We ran HSE06 hybrid DFT on manganese ditelluride (MnTe2) (No. 164) and found that its maximum local spin moment is 4.001 μB. Measurements on MnTe2 (pyrite, Pa-3) find an ordered moment of 5 μB (for Mn).

We ran r2SCAN meta-GGA on spinel magnesium orthogermanate and found that its average volume per atom is 10.0 Å³/atom. Experimentally, it has a volume of 10.01 Å³/atom (diffraction).

When Ni4PdAl3 (P4/mmm) is calculated with PET-OMat-S (machine-learned potential), the polycrystalline shear modulus in the Voigt-Reuss-Hill approximation is 70.12 GPa, the VRH Young's modulus is 184.4 GPa, the C11 is 253.5 GPa, the C12 is 98.43 GPa, the C13 is 147.5 GPa and the C33 is 200.0 GPa.

We ran HSE06@PBE on CdZn2O3 (No. 119) (with the lattice vectors of MgZn2O3) and found that its theoretical lowest direct bandgap is 1.755 eV.

We ran r2SCAN+D3(BJ) on C4H12Br4FeAs (No. 216) and found that its average volume per atom is 15.2 Å³/atom.

We ran PET-OMat-S (machine-learned potential) on Ta5V4Co (No. 123) (remark: without LO-TO splitting) and found that its top zone-centre optical mode is 250 cm⁻¹.

When Nb7Co (Im-3m) is calculated with r2SCAN-L, the near-Fermi-level density of states (DOS, window half-width ≈ 0.2 eV) is 1.039 states/eV per atom, the spin polarisation near the Fermi level is 5.09 % and the maximum local spin moment is 1.138 μB.

We ran MACE-MPA-0 (machine-learned potential) on Sc3In5 (Cmmm) and found that its polycrystalline shear modulus in the Voigt-Reuss-Hill approximation is 27.29 GPa, its VRH Young's modulus is 70.46 GPa, its Voigt-Reuss-Hill Poisson ratio ν_VRH is 0.291, its longitudinal wave velocity of the polycrystalline aggregate is 3.815 km s⁻¹, its transverse sound velocity v_t of the polycrystalline aggregate is 2.071 km s⁻¹ and its Debye temperature (elastic) is 241.4 K.

We ran LAK on Pb4BiSbBr2 (P-1) and found that its near-Fermi-level density of states (DOS, window half-width ≈ 0.4 eV) is 0.220 states/eV per atom.

We ran mBEEF on rutile vanadium dioxide (+0.75% shear, axes [110] and [001]) and found that its net spin moment is 0.33 μ_B/atom.

We ran CHGNet 0.3.0 (machine-learned potential) on Ta6CrMo5 (No. 71) (under biaxial strain of +3% in the (010) plane) and found that its average volume per atom is 16.8 Å³/atom.

We ran PET-OMAD-S (machine-learned potential) on YLuSn (No. 129) (remark: without LO-TO splitting) and found that its top zone-centre optical mode is 146 cm⁻¹.